Formula & Symmetry & Functional & Shear modulus [GPa] & Young's modulus [GPa] & observed \\
\hline
Zr6CuO & P-1, triclinic & r2SCAN meta-GGA & 54 & 140 & - \\
V5Se4 & I4/m, tetragonal & DFT (PBEsol) & 72 & 181 & - \\
hcp Y & P63/mmc & r2SCAN meta-GGA & 28 & 69 & shear modulus 25.4 GPa (single crystal, Hill average of measured single-crystal constants), Young's modulus 64.8 GPa (hcp) \\
TaNi2Al5 & I4/mmm & r2SCAN meta-GGA & 97 & 241 & - \\
Sr2LuBiO6 & P21/c & r2SCAN meta-GGA & 73 & 186 & - \\
Sc2TaPd9 & P4/mmm, tetragonal & r2SCAN meta-GGA & 86 & 223 & - \\
Ti4GeSi7 & I212121, orthorhombic & r2SCAN meta-GGA & 119 & 281 & - \\
CaO3 & Aea2, orthorhombic & r²SCAN+rVV10 & 30 & 80 & - \\
Hf5Ga2C3 & R-3m, rhombohedral & r2SCAN meta-GGA & 122 & 292 & - \\
Sc2CoCuSn2 & P3m1, trigonal & r2SCAN meta-GGA & 55 & 136 & - \\
Sr2ScO3 & Immm, orthorhombic & r2SCAN meta-GGA & 73 & 181 & - \\
Li2Cu3 & P-1, triclinic & r2SCAN meta-GGA & 28 & 74 & - \\